Calculated properties

crystal  space group  case  theory  remark  result  observed
B₄CrTaTi₄  No. 156  -  PET-OMat-S (machine-learned potential)  -  volume 13.4 Å³ per atom  -
C₂Cr₃Ga  No. 194  -  HISS  -  calculated band gap 0.00 eV  -
N₂TiZr  No. 12  uniaxial [010] strain of +1.6%  PET-OMAD-S (machine-learned potential)  -  volume 10.6 Å³ per atom  -
Al₅Rh₂Ti  No. 8  -  TM  -  density of states within about 0.2 eV of the Fermi level 0.514 states/eV per atom  -
C₄CoHgN₄Se₄  No. 82  +1.6% isotropic strain within the (001) plane  DFT (PBEsol)  doubtful: it relaxed to a cell whose proportions differ from the given one's by over 8%  calculated band gap 0.86 eV  -
Mg₄SSe₃  No. 215  -  r2SCAN meta-GGA  -  Poisson's ratio (Hill average) 0.342; longitudinal speed of sound in a polycrystal 5.062 km/s; transverse speed of sound in a polycrystal 2.478 km/s; elastic Debye temperature 282.1 K  -
ScB3N4  P-43m  P-43m order  HSE06+BSE  -  reflectance at 589 nm 17.99 %; refractive index at 589 nm 2.473  -
CoNi₃Pd₂  No. 156  -  DFT (PBEsol)  -  volume 12.0 Å³ per atom  -
C₁₀H₈Br₂Cl₂N₂Pd  No. 2  -  r²SCAN+D3(BJ)-ATM  doubtful  mean electron mass 7.82 electron masses  -
Fe4ZnGaN2  P-6m2  -  r2SCAN meta-GGA  -  calculated band gap 0.00 eV  -
Ca₂GaNi₃  No. 166  -  SevenNet-l3i5 (machine-learned potential)  -  lowest optical phonon at the zone centre (negative if imaginary) 72.21 cm⁻¹  -
C11b AlCr₂  No. 139  uniaxial [001] strain of +1%  r2SCAN meta-GGA  -  volume 12.4 Å³ per atom  -
C₆HfSi₄Ta  No. 8  -  MACE-MPA-0 (machine-learned potential)  -  energy of formation 0.00 eV per atom  -
CdMg₆Pd₄Si₄Zn  No. 8  -  r2SCAN meta-GGA  -  energy of formation -0.40 eV per atom  -
NbTe₄W  -  2D slab, +2% in-plane uniaxial strain perpendicular to the shortest lattice vector, other dimensions fixed  PET-OMAD-S (machine-learned potential)  -  energy relative to the unstrained cell 2.793 meV/atom; uniaxial stress, positive in tension 1.205 N/m  -
Bi₂CdK₂Rb₂  No. 166  +2% (101̄0) biaxial strain, out-of-plane dimension fixed  SevenNet-l3i5 (machine-learned potential)  -  energy relative to the unstrained cell 2.702 meV/atom; mean in-plane stress, positive in tension 0.405 GPa  -
C9H8BrNO  P-1  -  HSE06+D3(BJ)  -  calculated smallest direct gap 4.124 eV  -
L12 Pd₃V  -  uniaxial [001] strain of +3%  DFT-LDA  -  net moment 0.31 μB per atom  -
VC  Cmcm  on the lattice of VB  DFT (PBEsol)  -  mean distance to the nearest neighbour 2.033 Å; mean distance from the C site to its 2 nearest neighbours 2.076 Å  -
Al₃AsGa₂Sb₄  No. 8  uniaxial [010] strain of -2%  PET-OMat-S (machine-learned potential)  -  volume 28.5 Å³ per atom  -
MgNOSc  No. 57  P = 4.5 GPa  TASK  -  mean electron mass 0.68 electron masses  -
Mn2CoIn  F-43m  -  SOGGA  doubtful  energy of formation 0.14 eV per atom  -
B2 PbSe  -  P = 2 GPa  r2SCAN meta-GGA  -  calculated band gap 0.00 eV  PbSe (cubic, Fm-3m) at ambient pressure: band gap 0.28 eV (direct)
FeIr₈  No. 139  -  DFT (PBEsol)  without LO-TO splitting  top optical phonon 216 cm⁻¹  -
RuTa₄W₃  No. 12  -  MACE-MPA-0 (machine-learned potential)  -  volume 16.8 Å³ per atom  -
TiSiO4  Cmmm  -  MACE-MPA-0 (machine-learned potential)  -  volume 9.3 Å³ per atom  -
Hf3ZrS8  C2/m  -  HSE06+D3  -  volume 23.3 Å³ per atom  -
S₇Si₂Y₂  No. 12  -  r2SCAN meta-GGA  -  hole mass (harmonic mean over directions) 0.972 m_e; shear modulus (Hill average) 25.37 GPa; Young's modulus (Hill average) 66.49 GPa; Poisson's ratio (Hill average) 0.311; longitudinal speed of sound in a polycrystal 5.710 km/s  -
Co₄Ga₃Ti  No. 47  -  DFT (PBEsol)  -  density of states within about 0.2 eV of the Fermi level 0.495 states/eV per atom  -
cubic Laves phase Ni₂Y  -  -  r2SCAN meta-GGA  -  density of states within about 0.2 eV of the Fermi level 0.487 states/eV per atom  -
SeSr₄Te₃  No. 65  +2.4% strain along [100], no Poisson relaxation  HSE06 hybrid DFT  -  calculated smallest direct gap 2.483 eV; hole mass (harmonic mean over directions) 0.407 m_e; energy relative to the unstrained cell 3.825 meV/atom; uniaxial stress, positive in tension 1.474 GPa  -
C₁₈H₁₀Cl₂O₂S₂  No. 2  -  r²SCANh  -  calculated band gap 1.96 eV  optical gap 2.08 eV (295 K, optical spectroscopy)